Sr3Si2As4 (space group C2/c) by DFT-r2SCAN → average volume per atom 27.1 Å^3/atom; vs measured: volume 26.78 Å³/atom (diffraction)
chalcopyrite SnBeP$_{2}$ by DFT-r2SCAN → average volume per atom 19.9 Å^3/atom
CdLa$_{2}$O$_{4}$ (space group Fd$\bar{3}$m, no. 227) by DFT-r2SCAN → average volume per atom 18.2 Å^3/atom
Ba2Y2Zn8O13 (space group Cm) by DFT-r2SCAN → average volume per atom 14.2 Å^3/atom